First-principles data

wurtzite-derived Mg2PN3, (100) in-plane biaxial strain of +2.4% by DD-r2SCANH => calculated VBM–CBM gap 5.81 eV [experiment: unstrained Mg2PN3 (Cmc21): band gap = 5.3 eV (powder, N K-edge X-ray emission and absorption spectroscopy)]
BiAsS3 (R3m, #160) by r2SCAN+D4 => calculated VBM–CBM gap 0.99 eV
Rh5RuAl6 (Cmmm) by HSE06 => calculated VBM–CBM gap 0.00 eV
ordered Ba0.5Sr1.5LaO3 (C2, #5) by r2SCAN => calculated VBM–CBM gap 0.00 eV
ordered PdGe0.5Si0.5 (Pmc21, #26), in the unit cell of Ni2GeSi by WC => calculated VBM–CBM gap 0.00 eV
MnFe2Co4Pd2 intermetallic (P3m1, #156) by PBEsol => calculated VBM–CBM gap 0.00 eV
B2AsSb (Aem2) by r2SCAN => calculated VBM–CBM gap 0.97 eV
In4Te3 (indium telluride) (Pnnm, #58) by M06-SX => calculated VBM–CBM gap 0.69 eV [experiment: band gap = 0.46 eV]
Zr2CoAu3 intermetallic (P4mm, #99) by PBEsol => calculated VBM–CBM gap 0.00 eV
CaAl2S4 (calcium aluminum sulfide) (I422, #97), uniaxially strained by +1.6% along [100] by HSE06 => calculated VBM–CBM gap 4.59 eV [experiment: unstrained CaAl2S4 (Fddd): band gap = 4.63 eV (single crystal, 300 K, optical energy gap)]
ordered W0.5Mo0.5S0.5Se1.5 (Pm, #6), uniaxial [010] strain of +1.6%, laterally clamped by PBE0@PBE => calculated VBM–CBM gap 1.99 eV
PbS (lead sulfide) (R3m, #160) by HSE06 => calculated VBM–CBM gap 2.02 eV [experiment: PbS (cubic, Fm-3m): band gap = 0.41 eV (298 K)]
Cr6InP (Pm-3), on the lattice of Cr6AlP by HSE06 => calculated VBM–CBM gap 0.00 eV
CuAgSb2S4 (Pmn21) by B3LYP => calculated VBM–CBM gap 2.05 eV
chalcopyrite CuBSe2 by HSE06 => calculated VBM–CBM gap 2.41 eV
Ca2RhAlO6 (calcium rhodium aluminum oxide) (C2/m, #12) by PBEsol+DMFT => calculated VBM–CBM gap 0.00 eV
C6H9GaF3NO (P21/c) by HSE06+D3(BJ) => calculated VBM–CBM gap 4.83 eV
Zr6CN4O (C2), -1.5% biaxial strain in the (001) plane by r2SCAN => calculated VBM–CBM gap 0.00 eV
TaVO5 (Pmc21), on the lattice of TaNbO5 by TPSS => calculated VBM–CBM gap 1.47 eV
Cs2CeCl6 (Fm-3m) by PBEsol0 => calculated VBM–CBM gap 4.36 eV
ordered Mg0.25Cd0.5Hg0.25S (I-42m, #121), uniaxially strained by +1.6% along [100] by HSE06 => calculated VBM–CBM gap 2.19 eV
Hf3Zr3PtSb2 (hafnium zirconium platinum antimonide) (P-62m, #189), (11-20) in-plane biaxial strain of +0.5% by rMS-RPBEl => calculated VBM–CBM gap 0.00 eV
Ca2ScAgS4 (calcium scandium silver sulfide) (P2/m, #10) by HSE06 => calculated VBM–CBM gap 1.63 eV
Ni6SiSb (P4/mmm, #123) by TM => calculated VBM–CBM gap 0.00 eV